DFT results

cubic ordered Ba0.75Sr0.25O in Pm-3m, +1.5% shear deformation between [110] and [001]; DFT (LDA); strain-induced change in total energy 0.530 meV per atom; τ_shear 0.582 GPa
vanadium tungsten selenide VWSe4, 2D slab; DFT-PBEsol; work function 5.38 eV
monoclinic ordered Si0.5Ge0.25Sn0.25 in Cm, uniaxial strain ∥ [100]: +0.5%; DFT-PBEsol; unit-cell edge length a 17.80 Å; length of lattice vector b 3.993 Å; unit-cell edge length c 8.239 Å; mass density 4.330 g/cc; average nearest-neighbor distance 2.434 Å; smallest first-neighbour distance of silicon 2.335 Å
face-centered cubic Ir; PET-OMat-S (machine-learned potential); shear modulus (VRH average) 214.3 GPa; modulus of elasticity (Hill average) 529.8 GPa; c11 558.3 GPa; c12 222.5 GPa; c44 252.3 GPa; vs experiment: shear modulus = 220 GPa (298 K), Young's modulus = 530 GPa, C11 = 580 GPa (single crystal, 300 K), C12 = 242 GPa (single crystal, 300 K), C44 = 270 GPa (0 K)
L12 Cu3Al; DFT (LDA) (remark: doubtful: it includes the strain energy of another functional's geometry); enthalpy of formation -0.20 eV per atom; vs experiment: Cu3Al (phase not stated): formation enthalpy = -16.8 kcal/mol, or -0.182 eV/atom (298 K)
cubic indium silver oxide InAgO in F-43m; DFT-PBE; mass density 7.638 g/cc; average nearest-neighbor distance 2.564 Å; unit-cell edge length a 5.921 Å; mean distance between the indium site and the 4 closest atoms 2.564 Å
cubic Ac-Zn-Pb compound Ac2ZnPb in Fm-3m; LAK (remark: doubtful: it includes the strain energy of another functional's geometry); enthalpy of formation -0.39 eV per atom
Heusler FeCo2Ge; DFT-r2SCAN (remark: doubtful); average DOS within approximately ±0.2 eV of the Fermi level 0.155 states/eV per atom; spin polarization near EF 89.73 %
α-Si3N4 in P31c, -1.5% uniaxial strain along [11-20]; DFT-PBEsol; orientationally averaged effective hole mass (harmonic average) 1.404 m₀; strain-induced change in total energy 2.539 meV per atom; uniaxial stress (tension positive) -5.010 GPa
Fe2PCl, 2D slab, uniaxial strain εxx = -1%, x ∥ shortest lattice vector; DFT-PBEsol (remark: doubtful: the cells may differ in a second way, such as a distortion that only some of them made, so their differences needn't come from the stated change); work function 5.42 eV
rock-salt NaCl in Fm-3m, -1% uniaxial strain along [001]; revPBE; strain-induced change in total energy 0.394 meV per atom; uniaxial stress (tension positive) -0.348 GPa
monoclinic Pt-Al compound Pt3Al4 in C2/m; DFT-PBEsol; first-shell ⟨d⟩ at the Pt site 2.666 Å